First-principles data

formula, symmetry, system, method, remark, theoretical smallest direct gap [eV], experiment
AlBN2, P3m1, "(11-20) surface, 5.7 Å film", HSE06@PBE, -, 3.560, -
YF3, Pnma, "(010) slab, 6.9 Å film", DFT (PBE), -, 7.085, -
ordered In0.5Ga0.5S, Pmn2_1, "(100) slab, 3.8 Å film", DFT (PBEsol), -, 1.424, -
Zn3SeTe2, P3m1, -, HSE06@PBE, -, 1.472, -
In2GaAl2As5, R3m, -, DFT (PBEsol), doubtful: the gap is so narrow that the bands may be crossed or inverted, 0.115, -
BaSeS, Cc, "(010) slab, 7.2 Å film", PBE+D3, -, 1.162, -
thortveitite-type In2Ge2O7, -, "(110) slab, 16.0 Å film", DFT (PBEsol), -, 1.474, bulk In2Ge2O7 (C2/m): band gap = 4.43 eV
SiGe2N4, P2_1/m, "(010) slab, 7.6 Å film", DFT (PBEsol), -, 1.014, -
CsNa2BO3, Pmmn, "(100) slab, 5.9 Å film", PBE+D3(BJ), -, 1.768, -
ordered AlAs0.5Sb0.5, P3m1, "(11-20) slab, 6.3 Å film", HSE06@PBE, -, 1.467, -
ordered Mg0.5Cd0.5Te, P3m1, "(11-20) slab, 6.9 Å film", DFT-LDA, -, 2.032, -
ordered Ge0.5Si0.5O2, P2_1, "(100) slab, 4.3 Å film", DFT-LDA, -, 4.303, -
SnPb3O4, I4mm, "sheet, 1 layer", HSE06@PBE, -, 3.263, -
delafossite CuInO2, R-3m, "(11-20) slab, 6.7 Å film", r2SCAN meta-GGA, -, 0.548, -
CaF2, Fm-3m, "(111) slab, 18.8 Å film", r2SCAN+D4, -, 7.870, bulk CaF2 (Fm-3m): smallest direct gap = 12.1 eV (far-UV reflectance)
AuAlS3, Cc, "(010) slab, 16.9 Å film", DFT (PBEsol), -, 0.442, -